Calculated properties

HSE06 hybrid DFT run on SrPt2GaGe (space group #129), neutral Pt monovacancy (4-fold site), 30-atom supercell finished: N(E) within ~0.4 eV of E_F = 0.444 states/eV per atom
DFT-LDA run on CaNi4Al8 (space group C2/m), neutral Ni vacancy, 26-atom cell finished: N(E) within ~0.4 eV of E_F = 0.363 states/eV per atom
r2SCAN meta-GGA run on Ir7Rh3 (010) surface (space group #12), 5.7 Å thick finished: average nearest-neighbor distance = 2.636 Å, z_max − z_min of the slab's atomic positions = 3.694 Å, minimum distance between any two atoms = 2.626 Å
r2SCAN meta-GGA run on La4Zn2In (0001) surface (space group #166), 8.4 Å thick finished: electron work function = 2.30 eV
SevenNet-l3i5+D3(BJ) (machine-learned potential) run on PbO2 (space group #87) finished: volume per atom = 17.9 A^3/atom [experimental value: PbO2 (P42/mnm): volume = 13.87 Å³/atom (diffraction)]
HSE06@PBE run on GeS (11-20) surface (space group #160), 11.3 Å thick finished: theoretical direct band gap = 1.264 eV [experimental value: bulk GeS (Pnma): smallest direct gap = 1.6 eV (single crystal, room-temperature absorption)]
vdW-DF2 run on TlAuI6 (space group C2/m), (110) surface, 12.9 Å film finished: ionization potential = 6.23 eV
PET-OMat-S (machine-learned potential) run on CsRbMgFeH6 (space group #156) finished: polycrystalline transverse sound velocity = 1.869 km/s, θ_D^el = 244.3 K
HSE06 hybrid DFT run on Sr3SnGe2F18 (space group #155) finished: ΔH_mix relative to SrSnF6 (P312) and SrGeF6 (P312) = -2.595 meV atom⁻¹
DFT (PBEsol) run on Mg6Si2SO (space group #12) (remark: doubtful: the cell and its end members may not have kept one structure) finished: ΔH_mix relative to Mg3SiO (Imma) and Mg3SiS (Imma) = 37.09 meV atom⁻¹
r2SCAN meta-GGA run on CdInAsS (11-20) surface (space group #160), 12.7 Å thick finished: theoretical E_g = 1.34 eV
PBEsol+DMFT run on HfZrCoAs (001) surface (space group #11), 14.0 Å thick finished: maximum dynamically screened moment of a d shell in the paramagnetic state = 0.156 μB, highest instantaneous on-site magnetic moment of the d electrons = 1.446 μB, quasiparticle mass enhancement factor m*/m_b = 1.105